Calculated properties

B6 Si1 (R-3m) by rSCAN → density of states within about 0.4 eV of the Fermi level 0.098 states/eV per atom
Ru2GaAl (Fm-3m), on the lattice of Co2GaAl by MGGAC → density of states within about 0.2 eV of the Fermi level 0.634 states/eV per atom, mean Fermi velocity 6.079 10⁵ m/s
FeRu3Pt8 (C2/m) by AM05 (remark: not the ground state) → spin polarisation near the Fermi level 2.94 %, largest spin moment on one atom 3.040 μB
Hf3 Sn2 Ta3 (R32) by optB88-vdW → formation energy -0.06 eV/atom
Ca1 Cu1 La1 Ni1 (Amm2) by HSE12s → density of states within about 0.2 eV of the Fermi level 0.621 states/eV per atom, mean Fermi velocity 3.865 10⁵ m/s
Ba2 La1 Nb1 O6 (C2/m) by r²SCAN+D3(BJ) → volume 16.0 Å³/atom; vs expt.: volume 16.10 Å³/atom (diffraction)
hexagonal Mg3BN3 by HSE06 → volume 12.4 Å³/atom; vs expt.: volume 12.46 Å³/atom (diffraction)
Cu1 Rb1 S1 (I4/mmm) by LDA → hole mass (harmonic mean over directions) 1.395 m_e